Within LDA, a (110) film of mercury sulfide HgS (roughly 10 angstroms thick) is found to have an ionization energy of 5.7 eV.
The (11$\bar{2}$0) facet of ZnSiAsSb (R3m, #160) (8.2 Å thick film) was studied in PBE, where its ionization energy equals 4.8 eV.
The (11-20) surface of MgCdZn3Se5 (R3m) (6.1 Å film) was studied in PBEsol, where its ionization energy equals 5.8 eV.
The (11$\bar{2}$0) facet of InGa$_2$As$_2$Sb (P3m1, #156) (4.3 Å thick film) was studied in PBE, where its ionization energy equals 5.1 eV.
Within PBE+D3, the (10$\bar{1}$0) facet of wurtzite CuI (3.7 Å thick film) is found to have an ionization energy of 4.5 eV. Experimentally, CuI (F-43m) has an ionisation energy of 6 eV (photoemission threshold).
Within r2SCAN, a sheet of ordered SnPtSe$_{1.5}$S$_{2.5}$ (remark: doubtful) is found to have an ionization energy of 5.9 eV.
The (001) facet of calcium vanadium nitride Ca$_2$VN$_3$ (C2/c, #15) (5.7 Å thick film) was studied in PBE, where its ionization energy equals 4.3 eV.
The (11$\bar{2}$0) facet of ordered Ga$_{0.5}$Al$_{0.5}$Bi (P3m1, #156) (4.5 Å thick film) was studied in PBEsol, where its ionization energy equals 4.8 eV.
A sheet of AsI$_3$ (P$\bar{3}$1m, #162) (2L) was studied in HSE06+D3(BJ), where its ionization energy equals 6.6 eV.
Within PBE, the (010) surface of InGaAlBSb4 (Cm) (6.4 Å film) is found to have an ionization energy of 4.8 eV.
Within r2SCAN, the (010) facet of ordered Sn$_{0.5}$Ge$_{0.5}$Te (Cm, #8) (8.6 Å thick film) is found to have an ionization energy of 4.6 eV.
Within HSE06@PBE, the (110) facet of ordered Ge$_{0.5}$Si$_{0.5}$O$_2$ (I4$_1$md, #109) (6.5 Å thick film) is found to have an ionization energy of 9.9 eV.
The (0001) facet of lonsdaleite (C) (P6$_3$/mmc, #194) (12.5 Å layer with hydrogen surface passivation) was studied in LDA, where its ionization energy equals 3.4 eV.
Within LDA, the (100) surface of CeO2 (I41/amd) (6.4 Å film) is found to have an ionization energy of 5.3 eV. When CeO2 (Fm-3m) is measured, the ionisation energy is 8.1 eV (film, (100) face, photoelectron spectroscopy).
The (11$\bar{2}$0) facet of delafossite CuGaO$_2$ (R$\bar{3}$m, #166) (8.9 Å thick film) was studied in optB88-vdW, where its ionization energy equals 4.9 eV.
Within PBEsol, the (100) facet of rubidium lithium sulfide RbLiS (P4/nmm, #129) (10.9 Å thick film) is found to have an ionization energy of 3.9 eV.
The (001) facet of altaite (PbTe) (9.6 Å thick film) was studied in r2SCAN, where its ionization energy equals 4.6 eV. As measured, PbTe (Fm-3m) has an ionisation energy of 4.9 eV (photoemission threshold).
Within PBEsol, the (11$\bar{2}$0) facet of ordered In$_{0.6}$Al$_{0.4}$P (R3m, #160) (4.1 Å thick film) is found to have an ionization energy of 5.7 eV.
Within r2SCAN, the (11$\bar{2}$0) facet of ordered ZnS$_{0.5}$Se$_{0.5}$ (P3m1, #156) (7.9 Å thick film) is found to have an ionization energy of 6.3 eV.
Within PBEsol, the (100) surface of Mg5ZnO6 (C2/m) (19.0 Å film) is found to have an ionization energy of 5.0 eV.
The (11$\bar{2}$0) facet of ordered AlP$_{0.5}$As$_{0.5}$ (R3m, #160) (17.7 Å thick film) was studied in HSE06, where its ionization energy equals 5.9 eV.
The (11-20) surface of In2PAs (R3m) (4.3 Å film) was studied in PBE, where its ionization energy equals 5.2 eV.
The (110) facet of Cs$_2$SiF$_6$ (Fm$\bar{3}$m, #225) (12.5 Å thick film) was studied in vdW-DF2, where its ionization energy equals 8.1 eV.
A sheet of ordered Sb$_2$Se$_{1.5}$Te$_{0.25}$S$_{1.25}$ was studied in PBE, where its ionization energy equals 5.2 eV.